{"formula": "tetragonal CuTiBa2N", "sg": "P4/mmm, No. 123", "xc": "MACE-MPA-0 (machine-learned potential)", "heat of formation [eV/atom]": -0.25}
{"formula": "cubic NbScCaBaO6", "sg": "F-43m, No. 216", "xc": "r2SCAN meta-GGA", "highest Γ-point phonon frequency of the simulation cell [cm-1]": 843.0}
{"formula": "MgInCu", "sg": "P4/nmm", "xc": "DFT (PBEsol)", "mean atomic volume [Å³ per atom]": 18.6}
{"formula": "Be2CdZn3Te6", "sg": "P3m1", "xc": "DFT (PBEsol)", "lowest zone-center optical phonon frequency (negative if imaginary) [cm-1]": 24.64, "⟨ε_∞⟩": 8.514, "n_∞ (orientational average)": 2.918}
{"formula": "monoclinic Ca5SrS2Se4", "sg": "C2/m, No. 12", "xc": "DFT (PBEsol)", "hole effective mass (harmonic mean over directions) [m0]": 0.435, "Hill-averaged shear modulus G_H [GPa]": 35.51, "E_Hill [GPa]": 87.24, "highest Γ-point phonon frequency of the simulation cell [cm-1]": 248.5, "mixing enthalpy with respect to Immm Sr3SSe2 and Immm Ca3SSe2 [meV atom⁻¹]": 7.730, "Poisson's ratio (Hill)": 0.228}
{"formula": "tetragonal W6TiTa", "sg": "P4/mmm, No. 123", "xc": "DFT (PBEsol)", "Hill-averaged shear modulus G_H [GPa]": 110.8, "E_Hill [GPa]": 293.8, "single-crystal elastic constant C11 [GPa]": 430.1, "single-crystal elastic constant C12 [GPa]": 219.4, "single-crystal elastic constant C13 [GPa]": 194.1, "single-crystal elastic constant C33 [GPa]": 447.6}
{"formula": "trigonal Sn2AuCo2", "sg": "P3m1, No. 156", "case": "at 3 GPa", "xc": "DFT-LDA", "density of states N(E) averaged over approximately E_F ± 0.2 eV [states/eV per atom]": 0.934, "spin polarization near the Fermi level [%]": -8.45, "largest on-site spin moment [μ_B]": 0.150}
{"formula": "pyrite iron disulphide", "sg": "Pa-3, No. 205", "case": "at 15 GPa", "xc": "r2SCAN meta-GGA", "remark": "without LO-TO splitting", "highest-frequency Γ mode without LO–TO splitting [cm-1]": 495, "lab value": "FeS2 (pyrite, cubic, Pa-3) at ambient pressure: highest zone-centre phonon = 430 cm⁻¹ (single crystal, 300 K, micro-Raman)"}
{"formula": "orthorhombic TiNbTaN3", "sg": "Amm2, No. 38", "xc": "PET-OMAD-S (machine-learned potential)", "heat of formation [eV/atom]": -1.47}
{"formula": "4H-zinc(II) sulfide", "case": "+2.4% uniaxial deformation along [11-20]", "xc": "AM05", "theoretical energy band gap [eV]": 2.12, "lab value": "unstrained ZnS (4H, P63mc): band gap = 3.85 eV"}
{"formula": "NaTlS", "sg": "P4/nmm", "xc": "r²SCAN+rVV10", "electron effective mass [m0]": 0.28}
{"formula": "tetragonal ordered ZnGe0.5Si0.5N2", "sg": "I-4, No. 82", "xc": "PET-OMat-S (machine-learned potential)", "heat of formation [eV/atom]": -0.54}
{"formula": "In2AlNSb2", "sg": "P3m1", "xc": "PET-MAD-S 1.6 (machine-learned potential)", "single-crystal elastic constant C44 [GPa]": 21.45, "Poisson's ratio (Hill)": 0.335, "polycrystalline P-wave velocity [km/s]": 3.928, "S-wave velocity of the polycrystalline material [km/s]": 1.956, "elastic Debye temperature θ_D [K]": 221.1}
{"formula": "tetragonal PbZnAs2", "sg": "I-42d, No. 122", "case": "at 2 GPa", "xc": "MACE-MPA-0 (machine-learned potential)", "remark": "without LO-TO splitting", "highest-frequency Γ mode without LO–TO splitting [cm-1]": 256}
{"formula": "cubic Sr2AlTaO6 (strontium aluminum tantalate)", "sg": "Fm-3m, No. 225", "case": "fixed Ba2AlTaO6 cell", "xc": "DFT (PBEsol)", "remark": "without LO-TO splitting", "highest-frequency Γ mode without LO–TO splitting [cm-1]": 785}
{"formula": "trigonal Al2Ca2Se5", "sg": "P-3m1, No. 164", "xc": "optB88-vdW", "lowest zone-center optical phonon frequency (negative if imaginary) [cm-1]": 37.48}